DFT results

[r2SCAN+rVV10] Li2HgSiSe4 (Pmn21, orthorhombic): weighted surface energy of the Wulff shape = 0.37 J m⁻², formation energy of a 5-nanometer particle = -0.752 eV per atom
[HSE06+D3] Zn2C8O8N12H20BrCl3 (P1, triclinic): atomic volume = 10.4 Å³ per atom
[r2SCAN] Heusler Co2MnGa (Fm-3m), (100) surface: specific surface energy = 2.04 J m⁻²
[RPA, on RPBE's structures] platinum tin antimonide (PtSnSb) (P2/m, monoclinic), (110) surface: OH adsorption energy (RPA) = -0.06 eV, RPA adsorption energy of O = 0.73 eV, ΔE_O* − ΔE_OH* at the RPA level = 0.79 eV
[PBEsol] Ti-Pd-Zn compound Ti3PdZn2 (P4mm, tetragonal), neutral zinc vacancy, under zinc-rich conditions: formation energy = 1.44 eV
[r2SCAN+D4] Li2TeCl6 (P-31m), (0001) surface: valence band maximum below the vacuum level = 7.48 eV
[r2SCAN] Ti-Mo-Co compound Ti4MoCo (Cmmm, orthorhombic): ΔH_f = -0.12 eV per atom
[the study of doping limits (r2SCAN+rVV10, against HSE06's band edges)] Cu4TiSe4 (I-42m): E_CBM − E_pin for n-type doping = 0.95 eV, p-type Fermi level limit above E_v = -0.05 eV
[r2SCAN] CaAgGe (P-62m): atomic volume = 21.4 Å³ per atom
[r2SCAN] Cs-Au compound Cs3Au2 (Pnma, orthorhombic), (100) surface: workfunction = 1.91 eV
[r2SCAN] niobium silicide (Nb6Si5) (Ibam, orthorhombic), (170) surface: specific surface energy = 2.27 J m⁻²
[revTPSS] vanadium germanide (V5Ge) (P42/mmc, tetragonal): net magnetization = 0.00 Bohr magnetons per atom
[r2SCAN+rVV10] paraelectric SbSI (Pnma): atomic volume = 30.1 Å³ per atom; vs experiment: volume = 29.49 Å³/atom (diffraction)
[HSE06] BaSbTe3 (P212121, orthorhombic): calculated minimum direct band gap = 0.84 eV
[r2SCAN] ThNiBN (P4/nmm, tetragonal): ρ_calc = 10.39 g cm⁻³, decomposition energy (negative if stable) = -3 meV atom⁻¹, energy of cohesion = 6.50 eV per atom, DOS(E_F) = 0.47 per eV per atom
[r2SCAN+rVV10] La-Ga compound LaGa2 (P6/mmm, hexagonal): crystal elongation from the Wulff construction = 1, equilibrium crystal shape (ECS) flatness = 1.07, weighted surface energy of the Wulff shape = 1.19 J m⁻², formation energy of a 5-nanometer particle = -0.592 eV per atom, Wulff crystal sphericity = 0.91